## Se in P3₁21, trigonal, neutral single vacancy, 27-atom supercell, elemental reference states
PBE+D3(BJ) results
formation energy: 1.30 eV

## YNbO₄(001) in P2/c, monoclinic, 10.6 Å slab
HSE06@PBE results
theoretical band gap: 5.48 eV
expt.: bulk YNbO4 (monoclinic fergusonite, C2/c): band gap = 4.56 eV (powder, 300 K, diffuse reflectance)

## zinc-blende InSb in F4̄3m, cubic, Sn replacing Sb, site fraction 1/16
DFT-PBE results
theoretical gap between filled and empty levels: 0.000 eV

## PdTa₂S₄TeSe in Cm, monoclinic
PBE+D3(BJ) results
density: 7.303 g/cm³
mean distance to the nearest neighbour: 2.465 Å
lattice constant a: 12.13 Å
lattice constant b: 3.270 Å
lattice constant c: 10.22 Å
β of the conventional cell: 115.8 °